[PBEsol] Sc2SbS [Pmmn]: elastic Debye temperature = 386.4 K
[HSE06] Ti4Al3 [P6/mmm]: bulk modulus = 125 GPa
[PBEsol] Y2ScIrIn3Sn2 [Amm2]: bulk modulus = 82 GPa
[HSE06] lanthanum scandium oxide [P3m1], on the lattice of LaYO3: calculated smallest direct gap = 5.136 eV; vs measured: unstrained LaScO3 (Pnma): band gap = 6.0 eV (onset of optical conductivity)